First-principles data

Task: estimate the RPBE result for Ga2AlSb3 (P3m1) (P3m1 ordering, 33% unlike pairs) (remark: doubtful: it includes the strain energy of another functional's geometry).
Answer: enthalpy of formation -0.18 eV per atom

Task: estimate the HSE06@PBE result for Ga2AsCl (Pmn2_1) ((001)-plane biaxial strain: +2%).
Answer: calculated smallest direct gap 1.381 eV

Task: estimate the DFT (LDA) result for H4NF Ih ((0001)-plane biaxial strain: -0.5%).
Answer: out-of-plane strain ε_⊥ for the (0001) orientation 0.667 %

Task: estimate the DFT-PBEsol result for TaMoN2 (P-3m1).
Answer: enthalpy of formation -0.89 eV per atom

Task: estimate the DFT-PBEsol result for WO3 (Pm-3m) (+0.8% biaxial strain in the (001) plane).
Answer: total energy per atom referenced to zero strain 3.383 meV/atom and mean in-plane normal stress in the tension-positive convention 5.236 GPa

Task: estimate the DFT (r2SCAN) result for TaNbC (P3m1) ((10-10)-plane biaxial strain: +3%).
Answer: lattice parameter c 15.34 Å, mass per unit volume 10.92 g/cc, average nearest-neighbor distance 2.173 Å, shortest Nb–neighbor distance in the first coordination shell 2.184 Å, largest Nb–ligand distance in the first coordination shell 2.245 Å and out-of-plane strain ε_⊥ for the (10-10) orientation -2.193 %

Q: What does DFT-PBE give for SrPdZnGe2 (I-4m2) (remark: doubtful)?
A: The DOS within ~0.2 eV of E_F is 0.346 states/eV per atom.

Task: estimate the DFT-PBE result for In2GaAlO6 (Cm).
Answer: average electron effective mass 0.23 mₑ

Q: What does DFT-PBEsol give for Zr3Ta3C4 (P3m1)?
A: The volume per atom is 14.1 Å3/atom.

Task: estimate the DFT (LDA) result for PtNi3GeSi3 (Pm).
Answer: volume per atom 12.7 Å3/atom

Task: estimate the DFT-PBEsol result for Nb2WCrN4 (Amm2).
Answer: a-axis lattice constant 2.870 Å, lattice parameter b 5.593 Å, lattice parameter c 9.889 Å, mass per unit volume 9.996 g/cc, average nearest-neighbor distance 2.144 Å and shortest N–neighbor distance in the first coordination shell 2.131 Å

Task: estimate the B3LYP result for ScInN2 (P3m1) (+1.5% biaxial strain in the (0001) plane, other dimensions held).
Answer: calculated band gap 2.81 eV

Q: What does DFT-PBE give for Mg3Zn2O5 (I4/mmm) (20 GPa)?
A: The ΔV/V_0 is -9.706 %.

Q: What does PET-MAD-S 1.6 (machine-learned potential) give for Sc4AlN5 (R-3m) (-1.2% uniaxial strain along [0001])?
A: The total energy per atom referenced to zero strain is 2.081 meV/atom and the tension-positive uniaxial stress is -5.237 GPa.

Task: estimate the PET-OMat-S (machine-learned potential) result for FeNiSi2 (Pmn21) (-1.5% biaxial strain in the (001) plane).
Answer: total energy per atom referenced to zero strain 5.594 meV/atom and mean in-plane normal stress in the tension-positive convention -5.106 GPa

Task: estimate the MACE-MPA-0 (machine-learned potential) result for CrCoF2Cl2 (Cmmm).
Answer: volume per atom 16.5 Å3/atom

Task: estimate the DFT (LDA) result for Hf3TiO8 (I-42m).
Answer: volume per atom 10.4 Å3/atom

Q: What does WC give for a nanosheet of Sn2Pt2S4Te3Se?
A: The calculated band gap is 0.00 eV.

Task: estimate the DFT-PBEsol result for HfPb5C3Ge3 (P3m1).
Answer: volume per atom 22.2 Å3/atom

Q: What does HSE06@PBE give for AlBN2 (P-6m2) (2 GPa)?
A: The calculated smallest direct gap is 3.689 eV.

Q: What does SevenNet-l3i5 (machine-learned potential) give for monoclinic aluminum orthoniobate ((001)-plane biaxial strain: -4.5%)?
A: The total energy per atom referenced to zero strain is 54.93 meV/atom and the mean in-plane normal stress in the tension-positive convention is -16.39 GPa.

As measured, HfGeO4 (I41/a) has a bulk modulus of 242 GPa (high-pressure angle-dispersive powder X-ray diffraction).
Q: What does PET-OMat-S (machine-learned potential) give for HfGeO4 (hafnium germanate) (I-4m2) (cell parameters taken from HfTiO4)?
A: The bulk elastic modulus is 151 GPa.

Q: What does PET-OMat-S (machine-learned potential) give for Cu3CoN (R3m)?
A: The lowest Γ-point phonon frequency excluding acoustic modes (imaginary reported as negative) is 99.60 cm⁻¹.

Q: What does PET-MAD-S 1.6 (machine-learned potential) give for Pb3HgVP4 (P-43m) (4 GPa)?
A: The volume per atom is 25.5 Å3/atom.

When Mg2SiO4 (forsterite, Pnma) at ambient pressure is measured, the optical gap is 7.5 eV (single crystal, onset of absorption, possibly excitonic, band gap may be higher, optical transmission).
Task: estimate the GW (G0W0@PBE) result for Mg2SiO4 (dimagnesium silicate) (I4/mmm) (2.5 GPa).
Answer: calculated smallest direct gap 6.632 eV

Q: What does PET-MAD-S 1.6 (machine-learned potential) give for Ga3Al3N4As2 (Pmm2) (+2% [010] uniaxial strain)?
A: The total energy per atom referenced to zero strain is 2.623 meV/atom and the tension-positive uniaxial stress is 3.041 GPa.

Q: What does SevenNet-0 (machine-learned potential) give for Zn2SnGeO6 (R3) ((10-10)-plane biaxial strain: +1.5%)?
A: The total energy per atom referenced to zero strain is 4.249 meV/atom and the mean in-plane normal stress in the tension-positive convention is 4.134 GPa.

As measured, Co (P63/mmc) has a volume of 11.07 Å³/atom (diffraction).
Task: estimate the DFT-PBE result for hcp Co (P63/mmc).
Answer: volume per atom 10.9 Å3/atom

Q: What does DFT-PBE give for Sr2TiSnO6 (Fm-3m)?
A: The a-axis lattice constant is 8.054 Å, the mass per unit volume is 5.566 g/cc and the average nearest-neighbor distance is 2.151 Å.

Task: estimate the DFT-PBE result for Hg2GaAlO4 (P-3m1).
Answer: enthalpy of formation -1.46 eV per atom

Task: estimate the DFT (r2SCAN) result for antiperovskite La3InC.
Answer: DOS within ~0.2 eV of E_F 0.577 states/eV per atom

Q: What does DFT-PBEsol give for In3Cu5O4 (Cm)?
A: The a-axis lattice constant is 5.880 Å, the lattice parameter b is 6.146 Å, the lattice parameter c is 10.23 Å, the mass per unit volume is 6.522 g/cc, the average nearest-neighbor distance is 1.911 Å and the lattice parameter β (conventional cell) is 90.71 deg.